Computed values

Compound	Symmetry	System	Theory	Remark	Result	measured
SmMn2Si2	I4/mmm	-3% biaxial strain in the (001) plane, other dimensions held	GGA-PBEsol	-	magnetic moment 1.7 Bohr magnetons per atom	-
rocksalt CsCl	-	-	GLLB-SC	-	computed band gap 9.3 eV	CsCl (Pm-3m): band gap = 8.3 eV
Na2S	P63/mmc	-	GW (G₀W₀@LDA)	-	computed minimum direct band gap 3.227 eV	-
BaAuTeF	P4/nmm	-	PBE+D3(BJ)	-	formation enthalpy -1.9 eV atom⁻¹	-
ScPO₄	I4̄	-	HSE	-	computed band gap 6.7 eV	ScPO4 (I41/amd): optical gap = 7.5 eV (powder, exciton peak in VUV luminescence excitation spectrum)
NiZn₄	Im3̄m	-	WC	doubtful	electronic DOS in a window of about ±0.2 eV centered on the Fermi energy 0.264 states/eV per atom	-
Co₃Pd₅Ni₂	P3m1	P = 5 GPa	GGA-PBE	-	magnetic moment 0.8 Bohr magnetons per atom	-
InSb	P6̄m2	-	PET-OMAD-S (machine-learned potential)	-	cell volume per atom 26 Å3/atom	InSb (F-43m): volume = 34.12 Å³/atom (diffraction)
Cd₃S₂Te	P3m1	-2% equibiaxial strain in (0001)	DFT-LDA	without LO-TO splitting	maximum zone-center phonon frequency (no LO-TO splitting) 305 cm^-1	-
HfTaC₂	P4̄m2	-2% equibiaxial strain in (100)	vdW-DF	-	electronic DOS in a window of about ±0.2 eV centered on the Fermi energy 0.346 states/eV per atom; mean Fermi velocity ⟨vF⟩ 5.764 10⁵ m/s; energy relative to the unstrained structure 11.07 meV/atom; avg. in-plane stress (+ = tension) -5.644 GPa	-
BaO	P4/nmm	in the PbO lattice	PBE+D3(BJ)	-	harmonic average of the effective mass of holes over crystal directions 1.537 m_0	-
GaAlSe3	Cm	-	GGA-PBEsol	-	average distance from the Se site to its first coordination shell 2.520 Å	-